Q: What does r2SCAN give for V<sub>Cd</sub><sup>0</sup> (site 2 of 4) in rhombohedral Cd<sub>4</sub>Hg<sub>3</sub>S<sub>6</sub>Se (R3m) (relative to the pure elements, supercell of 42 atoms)?
A: The ΔE<sub>f</sub> is 4.38 eV.

Task: estimate the r2SCAN result for a (11-20)-oriented surface of rhombohedral magnesium lead tin sulfide (MgPb<sub>3</sub>SnS<sub>5</sub>) (R3m) (4.0 Å slab).
Answer: electron affinity 2.81 eV

Task: estimate the r2SCAN result for Ge<sub>Ni</sub><sup>0</sup> (site 4 of 5) in tetragonal vanadium nickel germanide (VNi<sub>14</sub>Ge) (P4/mmm) (relative to the pure elements, supercell of 32 atoms) (remark: doubtful).
Answer: ΔE<sub>f</sub> 0.35 eV

Task: estimate the HSE06 result for a (010)-oriented surface of orthorhombic barium oxide (BaO<sub>3</sub>) (Aea2) (3.6 Å slab).
Answer: mean nearest-neighbour (NN) spacing 1.730 angstrom, film thickness measured between the outermost atomic centers 1.855 angstrom and closest atom–atom distance 1.429 angstrom

Q: What does r2SCAN+SOC give for orthorhombic SrCu<sub>2</sub>Al<sub>3</sub> intermetallic (Cmcm)?
A: The average DOS within approximately ±0.4 eV of the Fermi level is 0.216 states/eV per atom.

Task: estimate the optB88-vdW result for CuInSe2 (C2).
Answer: cell volume per atom 24.5 Å³ per atom
In experiments on CuInSe2 (I-42d), the volume is 24.30 Å³/atom (293 K, diffraction).

Task: estimate the LDA result for a (001)-oriented surface of monoclinic zirconium tin oxide (ZrSnO<sub>4</sub>) (C2/c) (7.6 Å slab) (remark: doubtful: it includes the strain energy of another functional's geometry).
Answer: surface energy σ 1.46 J/m²

Task: estimate the r2SCAN result for tetragonal Li<sub>3</sub>MgAl<sub>4</sub> intermetallic (P-4m2).
Answer: unit-cell edge length a 4.504 angstrom and lattice parameter c 6.582 angstrom

Q: What does r2SCAN0 give for hexagonal Pb<sub>6</sub>Se<sub>5</sub>S (P-62m)?
A: The cell volume per atom is 28.8 Å³ per atom.

Task: estimate the PBEsol+DMFT result for Pt<sub>Fe</sub> (site 2 of 3) in tetragonal Fe<sub>7</sub>Ni intermetallic (P4/mmm) (1 of 28 replaced).
Answer: highest long-lived on-site d-electron moment in the paramagnetic (PM) phase 1.118 Bohr magnetons and largest equal-time local magnetic moment of any d shell 2.099 Bohr magnetons

Q: What does PBEsol give for Fe<sub>Si</sub><sup>0</sup> in full-Heusler ZrFe<sub>2</sub>Si (simulation box of 32 atoms) (remark: doubtful: the moment doesn't fit the electron count, so bands are partly filled on this k-mesh)?
A: The net spin magnetic moment per cell is 4.893 Bohr magnetons and the largest local magnetic moment (spin contribution) is 2.962 Bohr magnetons.

Task: estimate the HSE06 result for the (10-10) surface of HfCu2Al (P63/mmc) (7.2 Å film) (remark: doubtful: it includes the strain energy of another functional's geometry).
Answer: surface energy σ 2.31 J/m²

Q: What does PBEsol give for Mg<sub>Ti</sub> in alpha2-Ti<sub>3</sub>Al (1 of 18 replaced)?
A: The ΔE<sub>sub</sub> is 0.94 eV.

Q: What does r2SCAN give for monoclinic HfNb<sub>2</sub>Sn intermetallic (P2<sub>1</sub>/m)?
A: The formation enthalpy is -0.21 eV per atom.

Task: estimate the HSE12s result for orthorhombic Hf<sub>2</sub>ZrCoCu<sub>2</sub>Al<sub>3</sub>(010) surface (Amm2) (5.6 Å slab).
Answer: average DOS within approximately ±0.2 eV of the Fermi level 0.556 states/eV per atom

Q: What does PBEsol give for a (110)-oriented surface of tetragonal Co<sub>4</sub>NiIn<sub>5</sub> intermetallic (P4/mmm) (4.4 Å slab)?
A: The net magnetic moment μ is 0.63 μB/atom.

Task: estimate the PBEsol+SOC result for tetragonal samarium chromium molybdenum oxide (Sm<sub>2</sub>CrMoO<sub>8</sub>) (I-4m2) (remark: doubtful: the cell and its end members may not have kept one structure).
Answer: SmCrO<sub>4</sub>–SmMoO<sub>4</sub> mixing energy (I41/amd endmembers as reference) -8.852 meV/atom

Task: estimate the PBEsol result for orthorhombic iron aluminum boride (Fe<sub>2</sub>AlB<sub>2</sub>) (Cmmm).
Answer: average DOS within approximately ±0.4 eV of the Fermi level 0.493 states/eV per atom, spin polarization P close to the Fermi level -6.06 % and largest local magnetic moment (spin contribution) 1.202 Bohr magnetons
As measured, it has an ordered moment of 1.4 μB (orthorhombic AlFe2B2 type, for Fe, neutron powder diffraction).

Q: What does rVV10 give for a free-standing 2D crystal of orthorhombic TlCrO<sub>2</sub>Cl<sub>2</sub> (Pmm2) (2-layer stack) (remark: doubtful)?
A: The E<sub>vac</sub> − E<sub>F</sub> is 6.30 eV.

Q: What does PBEsol give for Sr<sub>i</sub><sup>0</sup> in monoclinic strontium calcium yttrium selenide (SrCa<sub>2</sub>YSe<sub>4</sub>) (P2/m) (simulation box of 32 atoms)?
A: The average DOS within approximately ±0.4 eV of the Fermi level is 0.322 states/eV per atom.

Q: What does PBEsol give for a neutral O interstitial in Sc2Co3Ga (R-3m) (24-atom cell, from the pure elements)?
A: The ΔE<sub>f</sub> is -2.73 eV.

Q: What does OFR2 give for V<sub>Zr</sub><sup>0</sup> (next to 6 Se) in trigonal ZrPtSe<sub>2</sub>Te<sub>2</sub> (P3m1) (simulation box of 36 atoms)?
A: The average DOS within approximately ±0.4 eV of the Fermi level is 0.356 states/eV per atom.

Task: estimate the HSE06 result for Sb<sub>i</sub><sup>0</sup> in trigonal Ga<sub>3</sub>Al<sub>3</sub>As<sub>4</sub>Sb<sub>2</sub> (P3m1) (simulation box of 48 atoms).
Answer: calculated occupied-unoccupied gap 0.000 eV

Task: estimate the HSE12s result for orthorhombic VIr(100) surface (11.5 Å slab).
Answer: E<sub>vac</sub> − E<sub>F</sub> 4.70 eV

Task: estimate the PET-OMAD-S (machine-learned potential) result for a (11-20)-oriented surface of trigonal SrYAu<sub>2</sub>Zn<sub>2</sub> intermetallic (P-3m1) (4.5 Å slab).
Answer: surface energy σ 0.99 J/m²

Q: What does HSE06 give for V<sub>Hf</sub><sup>0</sup> in tetragonal HfNi<sub>4</sub>Al<sub>3</sub> intermetallic (P4/mmm) (simulation box of 32 atoms)?
A: The average DOS within approximately ±0.4 eV of the Fermi level is 0.405 states/eV per atom.

Q: What does MACE-MPA-0 (machine-learned potential) give for monoclinic Cu<sub>3</sub>Ni<sub>3</sub>Sn<sub>2</sub> intermetallic (Pm)?
A: The polycrystalline transverse sound velocity is 2.215 km s⁻¹ and the Debye temperature derived from elastic moduli is 311.1 K.

Q: What does rev-vdW-DF2 give for tetragonal Hf<sub>4</sub>CN<sub>2</sub> (I-4m2)?
A: The average DOS within approximately ±0.4 eV of the Fermi level is 0.486 states/eV per atom.

Q: What does HISS give for a free-standing 2D crystal of monoclinic Al<sub>2</sub>S<sub>2</sub>Se (C2/m) (4-layer stack)?
A: The calculated direct band gap is 3.624 eV and the directional harmonic mean hole mass ⟨1/m<sub>h</sub>*⟩⁻¹ is 0.399 m₀.

Q: What does r2SCAN give for a neutral Rh vacancy (4-fold site) in La2Rh3GaSi4 (P-4m2) (30-atom cell, from the pure elements)?
A: The ΔE<sub>f</sub> is 1.48 eV.

Task: estimate the SevenNet-0 (machine-learned potential) result for orthorhombic scandium iridium arsenide (ScIr<sub>2</sub>As<sub>2</sub>) (Fmmm).
Answer: cell volume per atom 17.4 Å³ per atom

Q: What does PBEsol+DMFT give for a (111)-oriented slab of titanium telluride (Ti<sub>3</sub>Te) (~7 Å thick)?
A: The highest long-lived on-site d-electron moment in the paramagnetic (PM) phase is 0.386 Bohr magnetons and the largest equal-time local magnetic moment of any d shell is 1.743 Bohr magnetons.